DFT results

Zr₂Ta₃B₁₄ (Amm2, #38) by DFT (r2SCAN) → V/N 9.0 Å3/atom
Hf₂GeSb₃ (P-4m2, #115) by DFT (r2SCAN) → formation energy from the elements -0.49 eV per atom
Cs₄KBr₅ (R-3m, #166) by r2SCAN+rVV10 → formation energy from the elements -2.00 eV per atom
silver carbonate (C2/c, #15) by PBE+D3 → magnetization M 0.00 μB per atom
Hf2Zr2In (Cmmm) by DFT (r2SCAN) → ρ_calc 9.81 g/cm³, atomization energy per atom 5.46 eV per atom, DOS at E_F 0.78 per eV per atom
Ba2LaGaTe5 (Cmc21) by HSE06, on r2SCAN+rVV10's cells → pressure derivative of the energy gap calculated with HSE06 -59 meV per GPa, volume deformation potential a_V of the HSE06 gap 1.79 eV
BaFeAlO₄ (C2, #5) by r2SCAN+U → magnetization M 0.00 μB per atom
MgTi₂O₂ (R-3m, #166) by DFT (r2SCAN) → magnetization M 0.00 μB per atom
Pb₂MnSiO₆ (P2₁/m, #11) by r2SCAN+U → formation energy from the elements -2.01 eV per atom
Bi₂TeSe₂ (Pnma, #62) by hybrid DFT (HSE06) → computed band gap E_g 1.20 eV; vs experiment: Bi2TeSe2 (alloy, R-3m): band gap 0.25 eV (ARPES at 10-80 K)
CrOCl₂ (Immm, #71) by r2SCAN+U → computed band gap E_g 0.00 eV
RbLiSe (P4/nmm) by hybrid DFT (HSE06) → computed band gap E_g 3.37 eV
KCoO₂ (I-42d, #122) by r2SCAN+U+rVV10 → net magnetization 0.00 T
RbMoRe₂As₃ (Immm, #71) by r2SCAN+rVV10 → formation energy from the elements -0.17 eV per atom
TiAsSe (Immm, #71) by DFT (r2SCAN) → V/N 18.0 Å3/atom
Fe₄O₃F₅ (Cmcm, #63) by r2SCAN+U → maximum atomic magnetic moment μ_max 3.93 μ_B, net magnetization 0.09 T, energy of the lowest non-ferromagnetic order relative to the ferromagnetic state -156 meV per magnetic atom